DFT results

LDA+SOC predicts that TaFe2Ni (P4/mmm, No. 123) (at 2.5 GPa) has a net magnetic moment μ of 0.62 μ_B/atom.
LDA+SOC gives CrCu2Pd (P4/mmm, No. 123) (on the lattice of CrPt2Pd) a net magnetic moment μ of 1.04 μ_B/atom.
LDA (VWN) gives TiVNi2Si4 (P4/mmm) a net magnetic moment μ of 0.07 μ_B/atom.
HSE06 predicts that Ti2NiSi (P4/mmm, No. 123) (on the lattice of V2NiSi) has a net magnetic moment μ of 0.56 μ_B/atom.
LDA gives MnCd3Se4 (P-42m, No. 111) a net magnetic moment μ of 0.00 μ_B/atom.
PBEsol gives CuHg2As2O8 (P-1, No. 2) a net magnetic moment μ of 0.08 μ_B/atom.
PBEsol+SOC predicts that Co5IrNi3 (P31m, No. 157) has a net magnetic moment μ of 1.14 μ_B/atom.
In the lab, MnFeNiGa (F-43m) at ambient pressure shows a saturation moment per atom of 0.8625 μB (5 K, SQUID magnetometry). PBEsol predicts that MnFeNiGa (F-43m, No. 216) (at 2.5 GPa) has a net magnetic moment μ of 1.00 μ_B/atom.
LDA+U gives NiRe2O8 (P-3m1, No. 164) (+2% biaxial strain in the (0001) plane) a net magnetic moment μ of 0.18 μ_B/atom.
PBEsol gives SrMoF6 (P312) (+0.8% biaxial strain in the (11-20) plane) a net magnetic moment μ of 0.25 μ_B/atom.
rev-vdW-DF2 predicts that Au3Mn2 (I4/mmm, No. 139) (remark: not the ground state) has a net magnetic moment μ of 1.59 μ_B/atom.
BEEF-vdW predicts that TiCoGe (P-62m, No. 189) (+3.6% biaxial strain in the (0001) plane) (remark: doubtful: the cells may be in different spin or electronic states, so their differences needn't come from the stated change) has a net magnetic moment μ of 0.32 μ_B/atom.
PBEsol gives NiF3 (R-3c, No. 167) (on the lattice of PdF3) a net magnetic moment μ of 0.26 μ_B/atom.
PBEsol gives Tm2In (P6_3/mmc, No. 194) (at 3 GPa) (remark: doubtful) a net magnetic moment μ of 0.93 μ_B/atom.
rVV10 predicts that VS2 (R3m, No. 160) has a net magnetic moment μ of 0.28 μ_B/atom.
HSEsol gives Gd3AlC (Pm-3m) a net magnetic moment μ of 4.24 μ_B/atom.
PBEsol gives TaRhCo4 (F-43m, No. 216) a net magnetic moment μ of 0.91 μ_B/atom.
r2SCAN predicts that LuCoPO (P4/nmm, No. 129) (+0.75% biaxial strain in the (001) plane) has a net magnetic moment μ of 0.13 μ_B/atom.
r2SCAN+rVV10 gives Y4Fe4B3C (I4mm, No. 107) a net magnetic moment μ of 0.51 μ_B/atom.
PBEsol predicts that Rh2Ni3 (Immm, No. 71) (-1.5% biaxial strain in the (100) plane) (remark: doubtful: two programs disagree under PBEsol) has a net magnetic moment μ of 0.00 μ_B/atom.
PBEsol gives Y2MnZnC (P4/mmm, No. 123) a net magnetic moment μ of 0.17 μ_B/atom.
r2SCAN predicts that Fe6Co2NiSi3 (Imm2, No. 44) has a net magnetic moment μ of 1.33 μ_B/atom.
In the lab, unstrained Co2MnGa (Fm-3m) shows a saturation moment per atom of 1.02 μB. LAK gives Heusler Co2MnGa (Fm-3m, No. 225) (+1.5% uniaxial strain along [111]) a net magnetic moment μ of 1.35 μ_B/atom.
HSE06 predicts that NiSiO3 (R-3, No. 148) (-1.5% uniaxial strain along [0001]) has a net magnetic moment μ of 0.40 μ_B/atom.
HSEsol predicts that infinite-layer LaNiO2 (-2.4% biaxial strain in the (001) plane, other dimensions held) has a net magnetic moment μ of 0.24 μ_B/atom.
HSE06 predicts that Ti3AuN (Pm-3m, No. 221) (+3% biaxial strain in the (001) plane) has a net magnetic moment μ of 0.27 μ_B/atom.
PBEsol gives Fe5As (Cmmm, No. 65) a net magnetic moment μ of 1.64 μ_B/atom.
HSE06 gives MnCu2Ga (P4/mmm) (remark: not the ground state; doubtful: it relaxed to a cell whose proportions differ from the given one's by over 8%) a net magnetic moment μ of 1.05 μ_B/atom.
HSE06 predicts that Nb2FeMn (Fm-3m, No. 225) has a net magnetic moment μ of 0.69 μ_B/atom.
mBEEF predicts that MoCl3 (R-3c) (remark: not the ground state) has a net magnetic moment μ of 0.75 μ_B/atom.
LDA predicts that MnHgSeTe (Cm, No. 8) has a net magnetic moment μ of 0.00 μ_B/atom.
PBEsol gives CrIn2SbO8 (Cmmm, No. 65) a net magnetic moment μ of 0.08 μ_B/atom.